Formula	Symmetry	System	Functional	Remark	Result	observed
Mg2Zn4SeTe5	P3m1, #156	-	DFT-PBEsol	-	ρ 4.980 g/cc; mean distance to the closest neighbouring atom 2.613 Å; lattice parameter a 4.303 Å; average nearest-neighbor distance at the 4-coordinate Mg site 2.737 Å	-
Co5Al	P-62m	-1% biaxial strain in the (0001) plane	DFT (r2SCAN)	-	total magnetic moment per atom 1.37 μB/atom	-
Bi3SbV4O16	P2, #3	+1.6% biaxial strain in the (100) plane	DFT-PBEsol	doubtful: two programs disagree under PBEsol	direction-averaged hole mass mh (harmonic mean) 1.316 m₀	-
Ag3TiF7	R3m	-	DFT (r2SCAN)	-	computed E_gap 1.89 eV	-
CsMnOsO6	P-31m, #162	-	DFT (LDA)	-	total magnetic moment per atom 0.18 μB/atom	-
K2PtI3Br	Amm2, #38	-	BLYP	doubtful: it includes the strain energy of another functional's geometry	formation enthalpy -1.05 eV/atom	-
Ba2SrRuS6	R-3, #148	-	DFT-PBEsol	-	total magnetic moment per atom 0.28 μB/atom	-
Nb2CrRu	Fm-3m	-	SevenNet-l3i5 (machine-learned potential)	-	formation enthalpy -0.16 eV/atom	-
CrNiCo4Al2	R-3m	-	optB88-vdW	-	DOS near EF (about ±0.2 eV) 0.971 states/eV per atom; electron spin polarization in an energy window around EF 36.26 %; max. atomic spin moment ms 1.553 μ_B	-
AgAu5P	P4/mmm	-	DFT (r2SCAN)	-	bulk modulus B0 125 GPa	-
Hf2CrSi6	C222	-	PBEsol+DMFT	-	computed E_gap 0.00 eV	-
Ti2Cr2CN3	Cmm2, #35	-	MACE-MPA-0 (machine-learned potential)	-	arithmetic mean of the Voigt and Reuss shear moduli 123.1 GPa; polycrystalline Young's modulus (Hill) 314.0 GPa; Hill-averaged Poisson ratio 0.275; speed of sound (longitudinal, polycrystalline) 8.222 km/s; transverse sound velocity vt of the polycrystalline aggregate 4.579 km/s; Debye temperature ΘD from the average sound velocity 730.6 K	-
MgHg2Be2S5	I-4m2, #119	-	DFT (r2SCAN)	-	average electron effective mass 0.21 m₀	-
NaMgAsI6	P312, #149	-	DFT-PBEsol	-	elastic stiffness constant C33 20.11 GPa; elastic stiffness constant C44 4.91 GPa; Hill-averaged Poisson ratio 0.309; speed of sound (longitudinal, polycrystalline) 2.372 km/s; transverse sound velocity vt of the polycrystalline aggregate 1.246 km/s; Debye temperature ΘD from the average sound velocity 125.8 K	-
Ta5S8	C2/m, #12	+0.8% biaxial strain in the (100) plane	r²SCAN+D3(BJ)	-	lattice parameter a 25.31 Å; cell parameter along the b axis 3.278 Å; lattice constant c 5.791 Å; ρ 8.213 g/cc; mean distance to the closest neighbouring atom 2.453 Å; minimum first-shell distance around S 2.427 Å	-
LaV2O6	C2/m	+3% biaxial strain in the (010) plane	DFT-PBEsol	-	V/N 15.9 Å3/atom	-
Ti2HfVN4	R3m, #160	-1.5% biaxial strain in the (0001) plane	DFT (r2SCAN)	-	lattice parameter a 3.000 Å; lattice constant c 29.75 Å; ρ 8.192 g/cc; mean distance to the closest neighbouring atom 2.118 Å; minimum first-shell distance around V 2.091 Å; maximum distance from V to its first-shell neighbors 2.099 Å	-
Sn2GeTeSe3	P1	P1 order with 46% unlike pairs	DFT (LDA)	-	DOS near EF (about ±0.4 eV) 0.352 states/eV per atom	-
Ta3WCN2	Imm2, #44	-	revTPSS	-	DOS near EF (about ±0.2 eV) 0.312 states/eV per atom	-
Sc4Co3	R-3m, #166	-	DFT (r2SCAN)	-	elastic stiffness constant C33 125.5 GPa; elastic stiffness constant C44 59.36 GPa; Hill-averaged Poisson ratio 0.325; speed of sound (longitudinal, polycrystalline) 5.494 km/s; transverse sound velocity vt of the polycrystalline aggregate 2.797 km/s; Debye temperature ΘD from the average sound velocity 364.9 K	-
SrO2	Pnma, #62	-1.6% biaxial strain in the (001) plane	DFT-PBEsol	-	maximum distance from O to its first-shell neighbors 1.486 Å; strain component in the direction normal to (001) 2.409 %	-
Rh4NiSi2	R-3m, #166	-	DFT (r2SCAN)	-	lattice parameter a 4.034 Å; lattice constant c 19.74 Å; ρ 9.426 g/cc; mean distance to the closest neighbouring atom 2.437 Å	-
Zr5NbC5	C2/m	-	HSEsol	-	V/N 13.4 Å3/atom	-
TlGaF6	R-3, #148	on the lattice of InGaF6	DFT-PBEsol	-	computed lowest direct bandgap 3.019 eV	-
Ti3Al	P63/mmc, #194	+2.4% biaxial strain in the (10-10) plane	r²SCAN-L	-	V/N 17.0 Å3/atom	unstrained Ti3Al (P63/mmc): volume 16.72 Å³/atom (300 K, diffraction)
Ga3Al3N4Sb2	P3m1	-	hybrid DFT (HSE06)	-	DOS near EF (about ±0.4 eV) 0.151 states/eV per atom	-
AgSnSb	P3m1	-	DFT-PBEsol	-	formation enthalpy 0.08 eV/atom	-
Zr2SnS6	P-3m1, #164	-	rev-vdW-DF2	-	direction-averaged hole mass mh (harmonic mean) 0.733 m₀	-
CuSb	P21/m, #11	at 8 GPa	LAK	-	DOS near EF (about ±0.2 eV) 0.364 states/eV per atom; avg. Fermi velocity vF 10.47 10⁵ m/s	-
MoTlOCl4	C2, #5	+1% uniaxial strain along [001]	rev-vdW-DF2	-	total magnetic moment per atom 0.14 μB/atom	-
CaAuAs	P-62m, #189	-	PET-OMAD-S (machine-learned potential)	-	bulk modulus B0 79 GPa	-
Rh2Cu2Zn	R-3m, #166	-	PET-OMat-S (machine-learned potential)	without LO-TO splitting	highest phonon wavenumber at q = 0 (without LO–TO splitting) 234 cm⁻¹	-